- BiInS2 (C2/m): r2SCAN+rVV10 electron occupation of the 5p subshell per indium atom 1.6, electron occupation of the 3p subshell per sulfur atom 4.7, sulfur 3p band centre (filled states only, Fermi level at zero) -3.40 eV
- Sc6AlAs2 (P-62m): r2SCAN plasma frequency ω_p 1.75 eV, square root of the mean-square Fermi velocity 2.31 ×10⁵ m/s, electrical resistivity times electron MFP 39.9 ×10⁻¹⁶ Ω m², min. plasma freq. 1.51 eV, maximum plasma energy ħω_p 2.15 eV, resistivity scaling figure of merit ρλ for the best axis 26.4 ×10⁻¹⁶ Ω m²
- LiEuSiO4 (P21/c): r2SCAN V/N 12.4 Å³ per atom
- La3Mg3Al8 (Immm): r2SCAN V/N 22.5 Å³ per atom
- BaPd2Te4 (P21/m): r2SCAN+rVV10 electron occupation of the 5p subshell per barium atom 6.0, occupied Ba 5p band center relative to the valence band maximum -13.58 eV, electron occupation of the 4d subshell per palladium atom 9.3, occupied Pd 4d band center relative to the valence band maximum -2.70 eV, electron occupation of the 5s subshell per tellurium atom 1.8, occupied Te 5s band center relative to the valence band maximum -11.06 eV
- Ba2LaAg5O6 (C2/m): HSE06 computed band-gap energy 2.04 eV
- Ni4RhCu7 (P-1): r2SCAN magnetic moment 0.00 μ_B/atom
- La2Cu4InAl3 (P-4m2): r2SCAN plasma frequency ω_p 4.73 eV, square root of the mean-square Fermi velocity 5.04 ×10⁵ m/s, electrical resistivity times electron MFP 12.1 ×10⁻¹⁶ Ω m², min. plasma freq. 4.18 eV, maximum plasma energy ħω_p 4.99 eV, resistivity scaling figure of merit ρλ for the best axis 10.9 ×10⁻¹⁶ Ω m²
- TiV2PtN (P4/mmm): r2SCAN ⟨q_Bader⟩(Ti) 1.59 e, ⟨q_Bader⟩(V) 1.21 e, ⟨q_Bader⟩(Pt) -2.13 e, ⟨q_Bader⟩(N) -1.88 e
- Cm2Zr2O7 (Fd-3m): r2SCAN shortest Zr–O bond length 2.09 Å, closest curium–oxygen separation 2.31 Å
- Ce2IrIn8 (P4/mmm): r2SCAN shear modulus 42.6 GPa, Young's modulus 106 GPa, Poisson's ratio ν 0.24, density ρ 8.56 g/cm3, hydrostatic bulk modulus 68.7 GPa, elastic anisotropy (universal index) 0.04 [experiment: bulk modulus 69.4 GPa (tetragonal Ho2CoGa8 type, powder, 295 K, high-pressure x-ray diffraction)]
- BaSc2As2O (P4/mmm): r2SCAN DOS(E_F) 0.15 per eV per atom
- TiNiSi-type YbPdSb: r2SCAN incompressibility 87 GPa
- Sc3BiSb2 (Immm): r2SCAN+rVV10 absorption cross section per unit volume of a small sphere in water from 400 to 700 nm 12 μm²/μm³, absorption cross section per unit volume of a small sphere in water from 700 to 1350 nm 4.2 μm²/μm³
- Sr2Ir4SbAs3 (P-4m2): r2SCAN electron occupation of the 4s subshell per arsenic atom 1.7, arsenic 4s band centre (filled states only, Fermi level at zero) -12.23 eV, electron occupation of the 4p subshell per arsenic atom 3.6, arsenic 4p band centre (filled states only, Fermi level at zero) -4.80 eV
- Pd2PtSn2 (Cmc21): r2SCAN DOS(E_F) 0.34 per eV per atom
- LaCo3Cr4O12 (Im-3): r2SCAN+U average QTAIM atomic volume of La 15.7 Å³, average QTAIM atomic volume of Co 8.8 Å³, average QTAIM atomic volume of Cr 7.3 Å³, average QTAIM atomic volume of O 10.6 Å³
- CsAgBaBr4 (P21/m): r2SCAN+rVV10 energy above the convex hull 38 meV per atom, cohesive energy 3.50 eV per atom, density ρ 4.64 g/cm3
- CaPd2Au (P4/mmm): r2SCAN plasma frequency ω_p 5.29 eV, square root of the mean-square Fermi velocity 8.12 ×10⁵ m/s, electrical resistivity times electron MFP 15.3 ×10⁻¹⁶ Ω m², min. plasma freq. 5.09 eV, maximum plasma energy ħω_p 5.67 eV, resistivity scaling figure of merit ρλ for the best axis 14.5 ×10⁻¹⁶ Ω m²
- GdPt2Si2 (P4/nmm): r2SCAN real part of the dielectric constant at a wavelength of 633 nm -1.8, imaginary part of the dielectric constant at a wavelength of 633 nm 13
- FrVMo2O8 (P-3m1): r2SCAN+U shortest Mo–O bond length 1.72 Å, shortest V–O bond length 1.99 Å, shortest Fr–O bond length 3.38 Å
- RbSrRuO3 (C2/m): r2SCAN energy separation to the next valence band of the same spin 0.06 eV
- La4SnAsS2 (P2/m): r2SCAN+rVV10 V_zz(Sn) -1.23 ×10²¹ V/m², tin electric field gradient (EFG) asymmetry parameter 0.73, V_zz(As) 1.98 ×10²¹ V/m², arsenic electric field gradient (EFG) asymmetry parameter 0.24, magnitude of the As quadrupole coupling constant 14.9 MHz, highest nuclear quadrupole resonance frequency of arsenic 7.53 MHz
- Ca2Ni2Ge2N (C2/m): r2SCAN Ca 3d PDOS at E_F (states/eV/Ca atom) 0.28, Ni 3d PDOS at E_F (states/eV/Ni atom) 0.79, Ge 4s PDOS at E_F (states/eV/Ge atom) 0.042, Ge 4p PDOS at E_F (states/eV/Ge atom) 0.46, N 2p PDOS at E_F (states/eV/N atom) 0.56
- Na2TlNiO4 (P2/m): r2SCAN+U Tl 6s PDOS at E_F (states/eV/Tl atom) 0.00, Tl 6p PDOS at E_F (states/eV/Tl atom) 0.002, Ni 3d PDOS at E_F (states/eV/Ni atom) 0.045, O 2p PDOS at E_F (states/eV/O atom) 0.055
- Sr2Pt2Bi (C2/c): r2SCAN+rVV10 electron occupation of the 5d subshell per platinum atom 9.3, platinum 5d band centre (filled states only, Fermi level at zero) -2.95 eV, electron occupation of the 6s subshell per bismuth atom 1.8, bismuth 6s band centre (filled states only, Fermi level at zero) -11.38 eV, electron occupation of the 6p subshell per bismuth atom 4.0, bismuth 6p band centre (filled states only, Fermi level at zero) -3.04 eV
- MgNiAl2 (Pnma): r2SCAN electron occupation of the 3d subshell per nickel atom 9.0, nickel 3d band centre (filled states only, Fermi level at zero) -2.36 eV, electron occupation of the 3p subshell per aluminum atom 2.6, aluminum 3p band centre (filled states only, Fermi level at zero) -3.56 eV
- SrAl2SiO3N2 (P212121): r2SCAN splitting of the top two valence bands 0.00 eV
- CuCr4VSe8 (F-43m): r2SCAN shortest Cu–Se bond length 2.42 Å, shortest V–Se bond length 2.43 Å, shortest Cr–Se bond length 2.51 Å
- YTaCo2 (P4/mmm): r2SCAN + SOC MAE per unit volume 1.12 MJ/m³, magnetic anisotropy energy (MAE) 0.23 meV per magnetic atom
- Sr3Ca4Sn4 (Immm): r2SCAN electron effective mass m* 0.47 m_0
- Sr2RhPt3As4 (P-4m2): r2SCAN imaginary part of the interband dielectric function at 3 eV 8.2, imaginary part of the interband dielectric function at 5 eV 6.6